Simulation summary

Compound	Space group	Functional	Remark	Formation enthalpy [eV atom⁻¹]	measured
Sn3Sb6Te11Se	Cm	rev-vdW-DF2	-	-0.18	-
SrPtCuGa2	P4/nmm	optB88-vdW	doubtful: it includes the strain energy of another functional's geometry	-0.63	-
intermetallic ZrPt7	I4/mmm	DFT-PBEsol	-	-0.54	-
Hf3SSe3Te2	Cm	hybrid DFT (HSE06)	doubtful: it includes the strain energy of another functional's geometry	-1.38	-
Mo4S3SeTe4	P3m1	rev-vdW-DF2	-	-0.54	-
AsB2In4N4P	Cm	DFT-PBEsol	-	-0.13	-
intermetallic InAlBi2	Amm2	DFT (r2SCAN)	doubtful: it includes the strain energy of another functional's geometry	-0.03	-
tantalum tin telluride (Ta2SnTe4)	Imm2	MS2	doubtful: it includes the strain energy of another functional's geometry	-0.26	-
Zr3TiIn2C2	P3m1	RPA@r2SCAN	-	-0.77	-
calcium lanthanum iron silicide (CaLaFe4Si4)	P4/mmm	MS-PBEl	doubtful: it includes the strain energy of another functional's geometry	-0.36	-
lithium neptunium selenide (Li3NpSe4)	Fmmm	DFT (r2SCAN)	-	-1.36	-
Ga4AlAs2Sb3	Imm2	DFT (r2SCAN)	-	-0.31	-
Pd6Se7Te	Cm	DFT (r2SCAN)	doubtful: it includes the strain energy of another functional's geometry	-0.28	-
BaMnO8S2	R-3	DFT (r2SCAN)	-	-2.13	-
intermetallic Ag5CoAl4	P4/mmm	PET-OMat-S (machine-learned potential)	-	0.08	-
magnesium zinc sulfide (MgZnS2)	P3m1	MACE-MPA-0+D3(BJ) (machine-learned potential)	-	-1.18	-
intermetallic CrRh4RuAl2	P4/mmm	DFT-PBEsol	-	-0.43	-
CaAuAs	P4/nmm	DFT-PBEsol	-	-0.73	-
Ba2Li3Se2Te2	I4/mmm	hybrid DFT (HSE06)	doubtful: it includes the strain energy of another functional's geometry	-1.37	-
barium lithium oxide (BaLi2O2)	I41/amd	DFT (r2SCAN)	-	-2.15	-
intermetallic ScPdNiGa	F-43m	MS-B86bl	-	-0.71	-
intermetallic FeTi2Ga2	P4/mbm	optB88-vdW	doubtful: it includes the strain energy of another functional's geometry	-0.32	-
intermetallic CrRh3	Pmmn	RPA@r2SCAN	doubtful: it includes the strain energy of another functional's geometry	-0.15	-
metacinnabar (mercury sulfide)	-	RPA@r2SCAN	-	-0.24	formation enthalpy -46.7 kJ/mol (298.15 K, critically selected value)
CdSnS2	Pmmm	PET-OMat-S (machine-learned potential)	-	-0.45	-
Al4S2Se3	C2/m	PET-OMat-S (machine-learned potential)	-	-0.71	-
Cu5Si	C2/m	WC	doubtful: it includes the strain energy of another functional's geometry	-0.09	-
InY2Al4N7	R3m	rSCAN	doubtful: it includes the strain energy of another functional's geometry	-1.26	-
CFN2Sc	Cmcm	SevenNet-0 (machine-learned potential)	-	-1.56	-
BaBi2O6	C2/c	DFT-PBEsol	doubtful: it relaxed to a cell whose proportions differ from the given one's by over 8%	-1.45	-
CdBe3S3Se	Pmm2	mBEEF	-	-0.94	-
TiMo2Si3C6	P3m1	OFR2	doubtful: it includes the strain energy of another functional's geometry	-0.02	-